Ag2In2SeS3 [C2] by DFT-r2SCAN => electronic permittivity by r2SCAN 7.00
Ti2La2SiO9 [#12] by DFT-r2SCAN => electronic permittivity by r2SCAN 4.54
zinc blende BeTe by DFT-r2SCAN => electronic permittivity by r2SCAN 6.88; vs experimental value: electronic permittivity = 7 (zinc blende, 298 K, infrared reflection)
γ-InSe by DFT-r2SCAN => electronic permittivity by r2SCAN 7.23; vs experimental value: electronic permittivity = 7 (layered, along c, reflectivity)
SiSe [Cmc21] by DFT-r2SCAN => electronic permittivity by r2SCAN 7.59
AlF3 [#182] by DFT-r2SCAN => electronic permittivity by r2SCAN 2.04
Be2CuBS4 [#121] by DFT-r2SCAN => electronic permittivity by r2SCAN 6.21
baddeleyite-type TiO2 by DFT-r2SCAN => electronic permittivity by r2SCAN 6.89; vs experimental value: TiO2 (rutile, P42/mnm): electronic permittivity = 7.37 (weighted mean over directions)
BaSrMgWN4 [P21/m] by DFT-r2SCAN => electronic permittivity by r2SCAN 5.29
Al2MgSiP4 [#7] by DFT-r2SCAN => electronic permittivity by r2SCAN 7.53
W4Mo3Te6S8 [R3] by DFT-r2SCAN => electronic permittivity by r2SCAN 12.44
orthorhombic ZnSiN2 [#33] by DFT-r2SCAN => electronic permittivity by r2SCAN 4.79
Be4ZnSe5 [#82] by DFT-r2SCAN => electronic permittivity by r2SCAN 5.75
BiCsSb [#12] by DFT-r2SCAN => electronic permittivity by r2SCAN 9.16
RaSiO3 [#2] by DFT-r2SCAN => electronic permittivity by r2SCAN 2.83
ordered W0.5Mo0.5Se2 [#51] by DFT-r2SCAN => electronic permittivity by r2SCAN 12.56
TlSbO2 [C2/c] by DFT-r2SCAN => electronic permittivity by r2SCAN 5.33
CsVO3 [Pbcm] by DFT-r2SCAN => electronic permittivity by r2SCAN 3.08
NaCs2As3O9 [#14] by DFT-r2SCAN => electronic permittivity by r2SCAN 2.63
SnP2O6 [R-3] by DFT-r2SCAN => electronic permittivity by r2SCAN 2.99
orthorhombic Ba2SiO4 [#62] by DFT-r2SCAN => electronic permittivity by r2SCAN 3.35
Ca2MgC3O9 [#165] by DFT-r2SCAN => electronic permittivity by r2SCAN 2.65
CsGaTe2 [C2/c] by DFT-r2SCAN => electronic permittivity by r2SCAN 5.21
ZnSiO3 [#4] by DFT-r2SCAN => electronic permittivity by r2SCAN 2.69
InLaS2 [#166] by DFT-r2SCAN => electronic permittivity by r2SCAN 7.17
ordered LuI0.5Br2.5 [#43] by DFT-r2SCAN => electronic permittivity by r2SCAN 3.32
SnAlPO6 [#149] by DFT-r2SCAN => electronic permittivity by r2SCAN 3.70
Pb4SrTe5 [#71] by DFT-r2SCAN => electronic permittivity by r2SCAN 16.60
AcGaN2 [P3121] by DFT-r2SCAN => electronic permittivity by r2SCAN 6.54
ordered Ga2Te1.75Se1.25 [#1] by DFT-r2SCAN => electronic permittivity by r2SCAN 9.29
Tl2Ba2Mg11Sb2F34 [P-1] by DFT-r2SCAN => electronic permittivity by r2SCAN 2.38
rhombohedral NbNaO3 [#161] by DFT-r2SCAN => electronic permittivity by r2SCAN 4.83